When inverse spinel CuFe2O4 (space group Imma, orthorhombic) is calculated with r2SCAN+D3 (remark: D3 may have made this false), the spin moment at the Cu site is 0.61 Bohr magnetons and the spin moment at the Fe site is 3.79 Bohr magnetons.
We ran rev-vdW-DF2 on trippkeite CuAs2O4 and found that its spin moment at the Cu site is 0.62 Bohr magnetons.
When BiCu3O2(SeO3)2Cl (space group Pmmn, orthorhombic) is calculated with DFT-LDA, the spin moment at the Cu site is 0.51 Bohr magnetons.
We ran B3LYP on CuCd(SeO3)2 (space group P21/c) and found that its spin moment at the Cu site is 0.72 Bohr magnetons.
We ran LAK on T′-Nd2CuO4 (space group I4/mmm) (remark: 4f moments left out) and found that its spin moment at the Cu site is 0.55 Bohr magnetons. When Nd2CuO4 (I4/mmm) is measured, the ordered moment is 0.4 μB (single crystal, for Cu, 78 K, neutron diffraction).
We ran r2SCAN+U on CuSiO3·H2O (space group R-3, rhombohedral) and found that its spin moment at the Cu site is 0.74 Bohr magnetons.
When Y-211 (BaY2CuO5) is calculated with r2SCAN+D3, the spin moment at the Cu site is 0.63 Bohr magnetons. Experimentally, it has an ordered moment of 0.55 μB (orthorhombic Pnma, for Cu, neutron diffraction).
When perovskite KCuF3 (space group I4/mcm) is calculated with optB86b-vdW, the spin moment at the Cu site is 0.58 Bohr magnetons. In experiments on it, the ordered moment is 0.49 μB (for Cu).
We ran HSE06+D3 on BaEr2CuO5 (space group Pnma) (remark: 4f moments left out) and found that its spin moment at the Cu site is 0.71 Bohr magnetons.
When Dy-211 (BaDy2CuO5) is calculated with HSE06+D3 (remark: 4f moments left out), the spin moment at the Cu site is 0.71 Bohr magnetons.